Computed values

LuGa₂N₃ [Imm2, #44], in the LuAl₂N₃ lattice
functional: HSE06+BSE
refractive index at 589 nm with excitons: 2.534

AgPbBr₃ [Pm, #6], +1.2% (001) biaxial strain
functional: HSE06+BSE
refractive index at 589 nm with excitons: 2.377

sinoite (Si₂N₂O), +3% (001) biaxial strain
functional: HSE06+BSE
refractive index at 589 nm with excitons: 1.931
measured: unstrained Si2N2O (Cmc21): refractive index = 1.855 (at 589 nm, middle principal value)

Li₃ClI₂ [Imm2, #44]
functional: HSE06+BSE
refractive index at 589 nm with excitons: 1.984

Mg₄Si₃GeN₈ [P1, #1], uniaxially strained by +2.4% along [010], zero transverse strain
functional: HSE06+BSE
refractive index at 589 nm with excitons: 2.217

CdB2GeO6 [R-3]
functional: G0W0+BSE
refractive index at 589 nm with excitons: 1.854

t-ZrO₂, +4.5% [100]/[001] shear strain
functional: HSE06+BSE
refractive index at 589 nm with excitons: 2.336
measured: ZrO2 (tetragonal, P42/nmc): refractive index = 2.05 (film, visible region, approximate)

Mg₂AsN₃ [Cmc2₁, #36]
functional: HSE06+BSE
refractive index at 589 nm with excitons: 2.193